First-principles data

Within hybrid DFT (HSE06), ZnCaSrAs2 (Cmc21) (ε_biax = -0.8% in the (100) plane) is found to have a V/N of 25.0 Å³ per atom.
GaMo2C (R3m) was studied in DFT (r2SCAN), where its DOS near EF (about ±0.2 eV) equals 0.482 states/eV per atom, its average electron speed at the Fermi level equals 4.822 10⁵ m/s, its orientationally averaged unscreened plasma frequency equals 5.070 eV, its in-plane Drude plasma frequency equals 5.753 eV, its free-carrier plasma energy in the c direction equals 3.305 eV and its direction-averaged resistivity scaling figure of merit (ρ0λ) equals 11.22 10⁻¹⁶ Ω m².
Ga3In2P2As3 (Imm2) was studied in DFT (r2SCAN) (remark: without LO-TO splitting), where its highest optical phonon frequency at Γ equals 349 cm⁻¹.
zinc-blende CdSe (F-43m) was studied in DFT (r2SCAN), where its K0 equals 52 GPa. When CdSe (wurtzite, P63mc) is measured, the bulk modulus is 53 GPa.
Within DFT (r2SCAN), Cr2SiMoC4 (P3m1) is found to have a density ρ of 5.014 g cm⁻³, an average nearest-neighbor distance of 1.932 Å, an a of 3.138 Å, a unit-cell edge length c of 10.72 Å and a mean distance between the chromium site and the 4 closest atoms of 1.951 Å.
HfHgF6 (R-3) was studied in DFT-PBEsol, where its isotropic shear modulus μ (Hill approximation) equals 7.16 GPa, its Hill Young's modulus EH equals 14.77 GPa, its stiffness matrix element C11 equals 13.93 GPa, its stiffness matrix element C12 equals -5.75 GPa and its stiffness matrix element C13 equals 5.50 GPa.
ordered Cs0.5K0.5H (R3m) was studied in vdW-DF, where its enthalpy of formation equals -0.41 eV per atom.
Mg2PbGePAs3 (P1) was studied in PET-OMAD-S (machine-learned potential), where its V/N equals 26.0 Å³ per atom.
Within DFT (r2SCAN), Ba4SbICl4 (Cm) is found to have a static dielectric constant of 9.2.
CaAlSiN3 (CASN) (P21) was studied in PET-MAD-S 1.6 (machine-learned potential), where its V/N equals 11.7 Å³ per atom.
Ga3P2As (I-4m2) (ε_biax = -3% in the (001) plane) was studied in PET-OMat-S (machine-learned potential), where its energy relative to the unstrained structure equals 15.75 meV atom⁻¹ and its average of the two in-plane principal stresses (tension taken as positive) equals -3.998 GPa.
Within DFT (LDA), Al3AuZr3Si2 (P-62m) is found to have a computed Eg of 0.00 eV.